Computed values

PBE predicts that wurtzite AlN (P63mc) (-4.5% uniaxial strain along [11-20]) has a lowest Γ-point phonon frequency excluding acoustic modes (imaginary reported as negative) of 222.3 cm^-1 and a ⟨ε_∞⟩ of 4.527. In experiments on unstrained AlN (P63mc), the electronic permittivity is 4.6.
PET-OMAD-S (machine-learned potential) gives GeBiSbS4 (I-4m2) a mean atomic volume of 23.0 A^3/atom.
PBEsol predicts that ordered Cd0.2Zn0.8S (R3m) (+1.5% uniaxial strain along [0001]) has a mean atomic volume of 20.4 A^3/atom.
rev-vdW-DF2 gives TiMo3S4Se4 (Pmm2) (+3% biaxial strain in the (010) plane, other dimensions held) a computed energy band gap of 0.00 eV.
PBE+D3(BJ) predicts that TiSSe (P3m1) has a bulk modulus K of 43 GPa.
CHGNet 0.3.0 (machine-learned potential) predicts that PbSe (Fm-3m) (on the lattice of SnSe) has a G_VRH of 4.61 GPa, a Hill Young's modulus E_H of 13.49 GPa, a stiffness matrix element C11 of 75.84 GPa, a stiffness matrix element C12 of 52.46 GPa, a stiffness matrix element C44 of 2.18 GPa and a Poisson's ratio (Voigt–Reuss–Hill average) of 0.463. When unstrained PbSe (Fm-3m) is measured, the shear modulus is 25.3 GPa (300 K, ultrasonic pulse-echo) and the Poisson's ratio is 0.291 (isotropic average of measured elastic constants). When unstrained PbSe (clausthalite, Fm-3m) is measured, the Young's modulus is 66.9 GPa. When unstrained PbSe (cubic, Fm-3m) is measured, the C12 is 19 GPa. When unstrained PbSe (rock salt, Fm-3m) is measured, the C11 is 123.7 GPa (298 K) and the C44 is 15.9 GPa (298 K).
PET-OMat-S (machine-learned potential) predicts that Co2Pd (P-3m1) has a ΔH_f of 0.07 eV/atom.
PBEsol predicts that TiOHCl (Pmm2) (-1.6% biaxial strain in the (001) plane) has a net spin moment of 0.23 μB/atom.
PBE gives SnGe2N4 (Imma) (+1.5% biaxial strain in the (001) plane, other dimensions held) an E(ε) − E(0) of 6.225 meV/atom and a mean in-plane stress σ_∥ (positive = tensile) of 5.897 GPa.
PET-OMat-S (machine-learned potential) gives HfTaSi3Ge (Cm) (remark: without LO-TO splitting) a highest phonon wavenumber at q = 0 (without LO–TO splitting) of 403 cm^-1.
GFN1-xTB (tight binding) gives ordered In0.25Ga0.25Al0.5P (P3m1) (-1.5% biaxial strain in the (0001) plane) a mean atomic volume of 22.3 A^3/atom.
HSE06 gives hexagonal InGaO3 (P6_3/mmc) a computed energy band gap of 3.24 eV. When InGaO3 (β-Ga2O3 type, C2/m) is measured, the band gap is 3.3 eV (approximate).
r²SCAN predicts that ordered Si0.5Ge2.5N4 (Pm) (+1.6% biaxial strain in the (001) plane) has a mean atomic volume of 12.2 A^3/atom.
AM05+U predicts that thortveitite-type Zn2V2O7 (+2% biaxial strain in the (010) plane) has a conduction-band effective mass of 1.34 m_e.
HSE06@PBE gives an atomically thin sheet of Bi3SbTe6 (+2% uniaxial strain along a shortest lattice vector, other dimensions held) a conduction band minimum below the vacuum level of 4.44 eV.
PBEsol gives MnBi (P6_3/mmc) a mean atomic volume of 21.8 A^3/atom. Experiment gives it a volume of 24.50 Å³/atom (diffraction).